formula  symmetry  case  theory  remark  atomic volume [Å³ per atom]  experiment
α-CO  P213  at 1.5 GPa  r2SCAN+D3(BJ)  -  16.5  -
In₂Ga₄AlP₇  R3m  -  HSE06  -  21.9  -
Cu₃Fe₂Co  Pm  -  MACE-MPA-0 (machine-learned potential)  doubtful  11.8  -
Ga₅AgSeS₇  R3m  -  PET-OMat-S (machine-learned potential)  -  20.3  -
SnGeBi₄Se₈  R3m  -  r2SCAN  -  32.0  -
Nb₃Ru₅Ni₄  Pmmm  biaxial ε∥ = -1%, (100) plane  r2SCAN+rVV10+SOC  -  13.2  -
ordered CuS₀.₂₅Te₀.₇₅  P4mm  -  r2SCAN+rVV10  -  21.0  -
ordered Ge₀.₇₅Si₀.₂₅  C2/m  +0.5% [100] uniaxial strain  PBEsol  -  22.2  -
C₁₄H₈Fe₂N₆O₄S₄  P-1  -  rVV10  -  12.5  volume 12.81 Å³/atom (273 K, diffraction)
Pu₂O₂S  P-3m1  -  PBEsol  -  16.5  volume 18.13 Å³/atom (diffraction)
La2BiTe  Cmme  +0.75% biaxial strain in the (001) plane  PBEsol  -  34.3  -
kawazulite (Bi₂Te₂Se)  -  -0.75% [1-100] uniaxial strain  GFN1-xTB (tight binding)  -  28.5  -
CaScMn₂Ge₂  P-3m1  parallel (FM) spin order  PBEsol  -  18.4  -
La₅Nb₂O₁₂  C2/m  +2.25% [100] uniaxial strain  r2SCAN  -  15.7  -
Hf₂ZrSnS₈  P1  Cm ordered phase  SevenNet-l3i5+D3(BJ) (machine-learned potential)  -  21.9  -
C₄H₆O₂S₂  P-1  at 1.5 gigapascals  rVV10  -  9.7  C4H6O2S2 (P-1) at ambient pressure: volume 10.92 Å³/atom (153 K, diffraction)
Hf₃In₂  R-3m  at 2 gigapascals  CHGNet 0.3.0 (machine-learned potential)  -  21.4  -
MnFe2MgN  P4/mmm  +1% biaxial strain in the (001) plane  SOGGA  -  10.8  -
TaSi₂  Pnma  -  LDA  -  14.8  TaSi2 (P6422): volume 14.47 Å³/atom (diffraction)
GeH₂ClI  Pna2₁  -  r2SCAN+D3(BJ)  -  23.9  -
ScSi₂  Fm-3m  -  r2SCAN-L  -  20.0  ScSi2 (P6/mmm): volume 14.97 Å³/atom (diffraction)
Mg3BeN2O  P4/mmm  -  HSE06  -  10.2  -
InNi₄  Immm  -  PBEsol  -  12.2  -
BeHg₃S₄  P-43m  at 1 gigapascals  PBEsol  -  21.8  -